{"compound": "tetragonal Ti2Rh", "space_group": "I4/mmm, #139", "system": "+3% uniaxial strain along [001], other dimensions held", "method": "revTPSS", "mean density of states in a window of roughly ±0.2 eV centred on EF [states/eV per atom]": 0.476, "average Fermi velocity [10⁵ m/s]": 4.053}
{"compound": "tetragonal BaCaCuZn4Ge3", "space_group": "P-4m2, #115", "system": "+1.5% biaxial strain in the (001) plane", "method": "DFT (r2SCAN)", "calculated electronic band gap [eV]": 0.00}
{"compound": "cubic UGa3", "space_group": "Pm-3m, #221", "method": "hybrid DFT (HSE06)", "formation energy from the elements [eV per atom]": -0.58, "lab value": "formation enthalpy -153 kJ/mol (298.15 K, liquid gallium solution calorimetry)"}
{"compound": "orthorhombic In3GaAs2Sb2", "space_group": "Fmm2, #42", "system": "+1.5% biaxial strain in the (001) plane", "method": "DFT-PBEsol", "longest In–neighbour distance in the first coordination sphere [Å]": 2.797, "(001) out-of-plane strain [%]": -1.674}